Calculated properties

We ran PBE+D3(BJ) on substitutional P on the S site (next to 3 Ta) in TaWS4 (space group #187) (substituted fraction x = 1/16) and found that its near-Fermi-level density of states (DOS, window half-width ≈ 0.4 eV) is 0.350 states/eV per atom.
When the neutral O vacancy (5-fold site) in LaYAl2O6 (space group #155) (periodic cell with 40 atoms) is calculated with PBE, the maximum atomic displacement in the host lattice is 0.258 Å.
We ran r2SCAN on substitutional Tl on the Cs site in CLYC (Cs2LiYCl6) (substituted fraction x = 1/8) and found that its calculated width of the largest electronic gap close to EF is 5.451 eV and its calculated gap between the highest occupied and lowest unoccupied levels is 5.451 eV. When undoped Cs2LiYCl6 (Fm-3m) is measured, the band gap is 7.5 eV (estimate from optical spectroscopy).
When a Ba2AlAs(010) slab (space group #38) (7.6 Å thick) is calculated with PBE, the surface formation energy is 0.63 J/m^2.